Computed values

Within DFT (r2SCAN), LaIrGe$_{3}$ (space group I4mm, #107) is found to have a mean atomic volume of 20.1 A^3/atom. inverse perovskite Ba$_{3}$PbO was studied in DFT-PBE, where its mean atomic volume equals 33.6 A^3/atom. Experiment gives it a volume of 32.54 Å³/atom (diffraction).